Compound	Space group	Theory	Result	measured
CaCl2	Pbcn	first-order quasi-harmonic phonons in HSE06 (with r2SCAN's k-mesh correction)	HSE06 volume at 300 K including vibrational effects 28.64 A^3/atom; proportion of the positive thermal expansion contribution cancelled by negative-Grüneisen phonons at 300 K in HSE06 10 %	CaCl2 (Pnnm): volume 28.09 Å³/atom (diffraction)
CaSc₂O₄	#62	first-order quasi-harmonic phonons in HSE06 (with r2SCAN's k-mesh correction)	HSE06 volume at 300 K including vibrational effects 11.89 A^3/atom; proportion of the positive thermal expansion contribution cancelled by negative-Grüneisen phonons at 300 K in HSE06 0.00 %	volume 11.80 Å³/atom (diffraction)
AlSiCN	#31	first-order quasi-harmonic phonons in HSE06 (with r2SCAN's k-mesh correction)	HSE06 volume at 300 K including vibrational effects 10.44 A^3/atom; proportion of the positive thermal expansion contribution cancelled by negative-Grüneisen phonons at 300 K in HSE06 1 %	-
alpha-La₂W₂O₉	-	first-order quasi-harmonic phonons in HSE06 (with r2SCAN's k-mesh correction)	HSE06 volume at 300 K including vibrational effects 13.68 A^3/atom; proportion of the positive thermal expansion contribution cancelled by negative-Grüneisen phonons at 300 K in HSE06 6 %	volume 13.37 Å³/atom (293 K, diffraction)
SrNb₂O₄	#57	first-order quasi-harmonic phonons in HSE06 (with r2SCAN's k-mesh correction)	HSE06 volume at 300 K including vibrational effects 13.36 A^3/atom; proportion of the positive thermal expansion contribution cancelled by negative-Grüneisen phonons at 300 K in HSE06 0.00 %	-
coesite (SiO₂)	-	first-order quasi-harmonic phonons in HSE06 (with r2SCAN's k-mesh correction)	HSE06 volume at 300 K including vibrational effects 11.65 A^3/atom; proportion of the positive thermal expansion contribution cancelled by negative-Grüneisen phonons at 300 K in HSE06 96 %	volume 11.38 Å³/atom (diffraction)
spinel CuInSnS₄	#74	first-order quasi-harmonic phonons in HSE06 (with r2SCAN's k-mesh correction)	HSE06 volume at 300 K including vibrational effects 21.22 A^3/atom; proportion of the positive thermal expansion contribution cancelled by negative-Grüneisen phonons at 300 K in HSE06 1 %	-
ordered Mg₀.₂₅Zn₀.₇₅Te	#121	first-order quasi-harmonic phonons in HSE06 (with r2SCAN's k-mesh correction)	HSE06 volume at 300 K including vibrational effects 30.42 A^3/atom; proportion of the positive thermal expansion contribution cancelled by negative-Grüneisen phonons at 300 K in HSE06 20 %	-
La₆WO₁₂	#148	first-order quasi-harmonic phonons in HSE06 (with r2SCAN's k-mesh correction)	HSE06 volume at 300 K including vibrational effects 16.10 A^3/atom; proportion of the positive thermal expansion contribution cancelled by negative-Grüneisen phonons at 300 K in HSE06 0.00 %	-
Ca₂LaTaO₆	#7	first-order quasi-harmonic phonons in HSE06 (with r2SCAN's k-mesh correction)	HSE06 volume at 300 K including vibrational effects 13.79 A^3/atom; proportion of the positive thermal expansion contribution cancelled by negative-Grüneisen phonons at 300 K in HSE06 0.00 %	-
Ga₂TeS₂	#109	first-order quasi-harmonic phonons in HSE06 (with r2SCAN's k-mesh correction)	HSE06 volume at 300 K including vibrational effects 26.66 A^3/atom; proportion of the positive thermal expansion contribution cancelled by negative-Grüneisen phonons at 300 K in HSE06 3 %	-
Ag₂MgGeSe₄	#82	first-order quasi-harmonic phonons in HSE06 (with r2SCAN's k-mesh correction)	HSE06 volume at 300 K including vibrational effects 26.28 A^3/atom; proportion of the positive thermal expansion contribution cancelled by negative-Grüneisen phonons at 300 K in HSE06 28 %; coefficient of thermal expansion α_a at 300 K calculated with the HSE06 hybrid functional 14.9 ppm/K; axial TEC (1/b)(db/dT) at 300 K from HSE06 14.9 ppm/K; HSE06 α_c at 300 K -6.2 ppm/K; lowest eigenvalue of the HSE06 thermal expansion tensor α_ij at T = 300 K -6.2 ppm/K	-
ordered In₀.₅Al₀.₅Sb	#115	first-order quasi-harmonic phonons in HSE06 (with r2SCAN's k-mesh correction)	HSE06 volume at 300 K including vibrational effects 32.22 A^3/atom; proportion of the positive thermal expansion contribution cancelled by negative-Grüneisen phonons at 300 K in HSE06 26 %	-
Sc₂InN	#194	first-order quasi-harmonic phonons in HSE06 (with r2SCAN's k-mesh correction)	HSE06 volume at 300 K including vibrational effects 17.27 A^3/atom; proportion of the positive thermal expansion contribution cancelled by negative-Grüneisen phonons at 300 K in HSE06 0.00 %	-